| formula | space group | system | theory | v_L (polycrystal) [km s⁻¹] | polycrystalline transverse sound velocity [km s⁻¹] | Debye temperature Θ_D from the average sound velocity [K] | observed |
|---|---|---|---|---|---|---|---|
| fluorite calcium fluoride | - | - | GGA-PBEsol | 6.657 | 3.602 | 505.0 | longitudinal speed of sound = 6.674 km/s (fluorite, 295.5 K, Hill average of single-crystal constants, pulse ultrasonic), transverse speed of sound = 3.68 km/s (273.1 K, Hill average of single-crystal constants), Debye temperature = 474 K (representative value) |
| 2H-silicon carbide | - | biaxial ε_∥ = -0.5%, (10-10) plane | GGA-PBEsol | 12.13 | 7.579 | 1144 | unstrained SiC (3C, F-43m): Debye temperature = 1200 K; unstrained SiC (phase not stated): longitudinal speed of sound = 12 km/s (ceramic, 298 K, hot-pressed), transverse speed of sound = 7.43 km/s (ultrasonic) |
| Sc3Rh2Au | P-3m1 | - | GGA-PBEsol | 4.710 | 2.165 | 281.6 | - |
| rhombohedral YHf2B6 | R-3m, No. 166 | - | GGA-PBEsol | 7.655 | 4.983 | 746.3 | - |
| CsAu | Pm-3m | +1% biaxial strain in the (001) plane | GGA-PBEsol | 1.832 | 1.032 | 103.5 | unstrained CsAu (CsCl type, Pm-3m): Debye temperature = 72 K (4.2 K, from recoil-free fraction relative to metallic Au, at 1 bar, 197Au Mössbauer spectroscopy) |
| zinc-blende GaSb | F-43m | - | rev-vdW-DF2 | 3.851 | 2.174 | 231.4 | longitudinal speed of sound = 4.3 km/s, transverse speed of sound = 2.52 km/s, Debye temperature = 265 K |
| cubic WGe2Ru | Fm-3m, No. 225 | - | PET-OMAD-S (machine-learned potential) | 4.863 | 2.145 | 296.9 | - |
| InB3P4 | P-43m | - | GGA-PBEsol | 7.705 | 4.492 | 606.9 | - |
| Al4As3P | P-43m | - | PET-OMAD-S (machine-learned potential) | 5.960 | 3.314 | 390.7 | - |
| Ta3V | Fm-3m | - | GGA-PBEsol | 4.323 | 1.952 | 256.9 | - |
| CsCl-type IrAl | - | - | GGA-PBEsol | 5.426 | 2.909 | 407.6 | - |
| Cu | Fm-3m | - | SevenNet-l3i5 (machine-learned potential) | 4.833 | 2.121 | 313.2 | longitudinal speed of sound = 4.76 km/s (polycrystal, 295 K), transverse speed of sound = 2325 m/s (293 K), Debye temperature = 315 K (3-layer polytype, calorimetric, fitted where Cm = half of 3R) |
| NaCl-type potassium iodide | - | - | GGA-PBEsol | 2.552 | 1.391 | 132.3 | longitudinal speed of sound = 2.496 km/s (NaCl structure, polycrystal, derived from elastic constants and density, VRH average), transverse speed of sound = 1.387 km/s (rock salt, single crystal, 298 K, Hill average of single-crystal constants, ultrasonic pulse), Debye temperature = 131 K (calorimetric, limit T to 0 K) |
| rock-salt cadmium(II) oxide | - | external pressure of 6 GPa | GGA-PBEsol | 5.395 | 2.525 | 364.1 | CdO (NaCl structure, Fm-3m) at ambient pressure: Debye temperature = 255 K (diffraction, divalent-ion scattering factors, X-ray Debye-Waller factors) |
| B3 aluminum arsenide | - | [110] axis strained uniaxially by +3% | GGA-PBEsol | 5.740 | 3.279 | 380.3 | unstrained AlAs (F-43m): longitudinal speed of sound = 5.7 km/s (approximate, derived from GaAs/AlAs superlattice line frequencies with elastic model, along growth axis, Raman folded acoustic phonons); unstrained AlAs (sphalerite, F-43m): Debye temperature = 417 K |
| cubic Mg4Rh3Au | Im-3m, No. 229 | - | GGA-PBEsol | 4.904 | 2.640 | 354.9 | - |
| B2 CoGa | Pm-3m | on the lattice of CoAl | MACE-MPA-0 (machine-learned potential) | 6.015 | 3.112 | 458.4 | - |
| half-Heusler NbCoSb | - | - | PET-OMAD-S (machine-learned potential) | 4.957 | 2.309 | 300.2 | - |
| B2 nickel monoaluminide | Pm-3m, No. 221 | external pressure of 5 GPa | PET-OMAD-S (machine-learned potential) | 6.580 | 3.324 | 493.1 | - |
| TiLi2Al | Fm-3m | - | MACE-MPA-0 (machine-learned potential) | 6.978 | 4.551 | 607.3 | - |
| cubic LiAlSi | F-43m, No. 216 | - | GGA-PBEsol | 8.310 | 5.217 | 663.6 | - |
| w-aluminum nitride | - | [11-20] axis strained uniaxially by -0.75% | GGA-PBEsol | 10.57 | 6.056 | 916.6 | unstrained AlN (P63mc): longitudinal speed of sound = 10.92 km/s (single crystal, average of measured single-crystal elastic constants), transverse speed of sound = 6.27 km/s (ceramic, density 3.23 g/cm3); unstrained AlN (wurtzite, P63mc): Debye temperature = 962 K (for T < 300 K) |
| cubic lithium antimonide | Fm-3m, No. 225 | [110] axis strained uniaxially by +1.6% | GGA-PBEsol | 4.461 | 2.799 | 355.1 | - |
| LiF | Fm-3m | - | LDA | 7.714 | 4.659 | 782.4 | longitudinal speed of sound = 7.15 km/s (rock salt, polycrystal), transverse speed of sound = 4.305 km/s (NaCl structure, polycrystal, derived from elastic constants and density, VRH average), Debye temperature = 740 K (value at 0 K) |
| B1 magnesium sulphide | - | - | GGA-PBE | 7.398 | 4.453 | 560.9 | - |
| L12 zirconium trialuminide | - | - | PET-OMat-S (machine-learned potential) | 6.786 | 3.922 | 500.8 | ZrAl3 (I4/mmm): Debye temperature = 575 K (from elastic constants, from measured room-temperature elastic constants) |
| cubic La4P3Te | Pm-3m, No. 221 | - | GGA-PBEsol | 4.817 | 2.740 | 297.8 | - |
| rhombohedral LuHf2B6 | R-3m, No. 166 | - | GGA-PBEsol | 7.142 | 4.674 | 706.3 | - |
| cubic Ta3NbC4 | Pm-3m, No. 221 | - | PET-MAD-S 1.6 (machine-learned potential) | 5.837 | 3.274 | 485.6 | - |
| cubic palladium | Fm-3m, No. 225 | - | GGA-PBEsol | 4.782 | 2.073 | 285.4 | longitudinal speed of sound = 4540 m/s (fcc, 293 K), transverse speed of sound = 1932 m/s (polycrystal, 293 K), Debye temperature = 275 K (fcc, 298 K, calorimetric) |
| body-centered cubic barium metal | - | - | PET-OMAD-S (machine-learned potential) | 1.867 | 1.151 | 97.64 | longitudinal speed of sound = 2080 m/s (bcc, 293 K), transverse speed of sound = 1.28 km/s, Debye temperature = 110 K (compiled low-temperature limit) |
| NaCl-type sodium bromide | - | external pressure of 4 GPa | PET-OMAD-S (machine-learned potential) | 4.016 | 2.117 | 248.6 | NaBr (Fm-3m) at ambient pressure: longitudinal speed of sound = 3.284 km/s (298 K); NaBr (NaCl structure, Fm-3m) at ambient pressure: Debye temperature = 224 K (298 K, from elastic constants); NaBr (rock salt, Fm-3m) at ambient pressure: transverse speed of sound = 1.912 km/s (300 K, Hill average of single-crystal elastic constants, ultrasonic pulse) |